Simulation summary

Within DFT-r2SCAN, Ge substituting for Al (site 4 of 4) in Sc3InAl4N8 (space group Cm) (1 in 8) is found to have an a of 19.99 Å, a lattice parameter b of 3.042 Å, a c-axis length of 5.333 Å, a mean distance between the dopant and its 6 nearest neighbours of 2.103 Å and a per-atom volume change ΔV/V_0 of 0.428 %. Ga replacing Cd (site 4 of 4) in MgCd2S3 (space group Cm) (1 in 12) was studied in DFT-r2SCAN, where its a equals 15.12 Å, its lattice parameter b equals 4.115 Å, its c-axis length equals 9.757 Å, its mean distance between the dopant and its 4 nearest neighbours equals 2.435 Å and its per-atom volume change ΔV/V_0 equals -0.238 %. Within DFT-PBEsol, Zr3Mn2Zn (space group P4/mmm) is found to have an a of 3.182 Å, a c-axis length of 9.708 Å, a theoretical density of 7.586 g/cm^3, an average nearest-neighbor distance of 2.729 Å and a separation of the closest pair of atoms of 2.685 Å. CaLaCuSSe2 (space group Cmcm) was studied in DFT-r2SCAN, where its a equals 4.055 Å, its lattice parameter b equals 12.95 Å and its c-axis length equals 10.98 Å. Ag substituting for Mg in MgScCo4B4 (space group P4/mmm) (1 in 4) was studied in DFT-r2SCAN, where its a equals 3.460 Å, its c-axis length equals 8.240 Å, its mean distance between the dopant and its 16 nearest neighbours equals 2.657 Å and its per-atom volume change ΔV/V_0 equals -0.019 %. Y2Rh2Zn (space group Immm) was studied in DFT-r2SCAN, where its a equals 4.109 Å, its lattice parameter b equals 5.865 Å and its c-axis length equals 8.211 Å. Within DFT-r2SCAN, Zr replacing Ti in TiSiC2 (space group P6_3mc) (1 in 8) is found to have an a of 3.198 Å, a c-axis length of 10.75 Å, a mean distance between the dopant and its 4 nearest neighbours of 2.129 Å and a per-atom volume change ΔV/V_0 of 1.650 %. Within DFT-PBEsol, ZrMnFeP2 (space group I-4m2) is found to have an a of 3.749 Å and a c-axis length of 9.026 Å. O replacing Cl in Ba2NCl (space group R-3m) (14.3% O) was studied in DFT-r2SCAN, where its a equals 4.123 Å, its c-axis length equals 22.16 Å, its mean distance between the dopant and its 6 nearest neighbours equals 3.038 Å and its per-atom volume change ΔV/V_0 equals -1.191 %. Within r2SCAN+D3(BJ), α-CuP2O4H4 is found to have an a of 7.035 Å, a lattice parameter b of 5.275 Å and a c-axis length of 6.159 Å. Experiment gives it a = 7.208, b = 5.322, c = 6.212 Å (100 K, X-ray diffraction, on the paper's own axes). W replacing Ti (15-fold site) in Ti3SnN (space group Cmcm) (1 in 18) was studied in DFT-PBEsol, where its a equals 3.087 Å, its lattice parameter b equals 11.34 Å, its c-axis length equals 8.337 Å, its mean distance between the dopant and its 2 nearest neighbours equals 2.132 Å and its per-atom volume change ΔV/V_0 equals -0.167 %. Within DFT-r2SCAN, Ra replacing La in LiLa2FeO6 (space group R-3) (1 in 8) (remark: not the ground state) is found to have an a of 5.475 Å, a c-axis length of 13.20 Å, a mean distance between the dopant and its 9 nearest neighbours of 2.783 Å and a per-atom volume change ΔV/V_0 of 1.920 %. Within DFT-HSE06, glaserite-type K1.5Na0.5MoO4 (space group P-3m1) is found to have an a of 6.081 Å and a c-axis length of 7.671 Å. Within DFT-r2SCAN, SrSnSeTe (space group Pmm2) is found to have an a of 4.470 Å, a lattice parameter b of 6.323 Å and a c-axis length of 4.767 Å. Within DFT-PBEsol, Se substituting for Sb in U2SbN2 (space group P-3m1) (1 in 6) is found to have an a of 3.813 Å, a c-axis length of 7.065 Å, a mean distance between the dopant and its 18 nearest neighbours of 3.430 Å and a per-atom volume change ΔV/V_0 of -1.115 %. Li replacing Fe in R-phase BFO (1 in 8) was studied in DFT-r2SCAN, where its a equals 5.547 Å, its c-axis length equals 13.83 Å, its mean distance between the dopant and its 6 nearest neighbours equals 2.163 Å and its per-atom volume change ΔV/V_0 equals -1.363 %. Within DFT-PBEsol, Zr2TiGa2 (space group P4/mbm) is found to have an a of 7.007 Å, a c-axis length of 3.745 Å, a theoretical density of 6.678 g/cm^3, an average nearest-neighbor distance of 2.643 Å and a separation of the closest pair of atoms of 2.516 Å. Mg substituting for Sc in CsScS2 (space group R-3m) (1 in 7) was studied in DFT-r2SCAN, where its a equals 3.881 Å, its c-axis length equals 23.88 Å, its mean distance between the dopant and its 6 nearest neighbours equals 2.672 Å and its per-atom volume change ΔV/V_0 equals 0.041 %. Sc replacing Sr (site 1 of 2) in alpha-strontium metasilicate (1 in 6) was studied in DFT-r2SCAN, where its a equals 11.94 Å, its lattice parameter b equals 7.105 Å, its c-axis length equals 10.90 Å, its mean distance between the dopant and its 8 nearest neighbours equals 2.521 Å and its per-atom volume change ΔV/V_0 equals -3.336 %. Y3Sb (space group P1) was studied in DFT-PBEsol, where its a equals 6.037 Å, its lattice parameter b equals 9.227 Å and its c-axis length equals 9.227 Å. Ag3TaSSe3 (space group R3m) was studied in DFT-HSE06, where its a equals 8.748 Å and its c-axis length equals 11.09 Å. MgAu14Al (space group P4/mmm) was studied in DFT-r2SCAN, where its a equals 5.830 Å and its c-axis length equals 8.121 Å. Zr4Ru5Ga (space group P4/mmm) was studied in DFT-r2SCAN, where its a equals 3.236 Å and its c-axis length equals 15.85 Å. In replacing Sn (6-fold site) in Pt2AuSn4 (space group R-3m) (1 in 16) was studied in DFT-r2SCAN, where its a equals 4.386 Å, its c-axis length equals 27.71 Å, its mean distance between the dopant and its 6 nearest neighbours equals 2.893 Å and its per-atom volume change ΔV/V_0 equals -0.292 %. Within DFT-r2SCAN, Si replacing Sb in Zr6VSb2 (space group P31m) (1 in 6) is found to have an a of 7.700 Å, a c-axis length of 3.778 Å, a mean distance between the dopant and its 9 nearest neighbours of 2.910 Å and a per-atom volume change ΔV/V_0 of -1.399 %. Within DFT-r2SCAN, Hg replacing Ga (11-fold site) in Co2Ga3 (space group P-3m1) (5.56% Hg) is found to have an a of 4.003 Å, a c-axis length of 4.896 Å, a mean distance between the dopant and its 11 nearest neighbours of 2.742 Å and a per-atom volume change ΔV/V_0 of 1.709 %. Rb2Cu2TiS4 (space group P4_2/mcm) was studied in DFT-r2SCAN, where its a equals 5.593 Å and its c-axis length equals 13.29 Å. When it is measured, a = 5.605, c = 13.154 Å (153 K, X-ray diffraction). B substituting for C (next to 3 Mo and 3 Zr) in Zr2Mo2C3 (space group P-1) (1 in 15) was studied in DFT-r2SCAN, where its a equals 3.217 Å, its lattice parameter b equals 5.478 Å, its c-axis length equals 5.733 Å, its mean distance between the dopant and its 6 nearest neighbours equals 2.262 Å and its per-atom volume change ΔV/V_0 equals 0.467 %. Within r2SCAN+D3(BJ), Pt3S2Se2Te2 (space group Cm) is found to have an a of 19.57 Å, a lattice parameter b of 3.760 Å and a c-axis length of 5.256 Å. LaRuGeSi2 (space group I4mm) was studied in DFT-r2SCAN, where its a equals 4.293 Å and its c-axis length equals 10.15 Å. Within DFT-r2SCAN, Ca replacing Ga in gallium antimonide (1 in 16) is found to have an a of 6.191 Å, a mean distance between the dopant and its 4 nearest neighbours of 2.967 Å and a per-atom volume change ΔV/V_0 of 2.929 %. Within DFT-r2SCAN, ordered CaRh2In0.5Ga1.5 (space group C222) is found to have an a of 6.120 Å, a lattice parameter b of 6.121 Å and a c-axis length of 10.06 Å.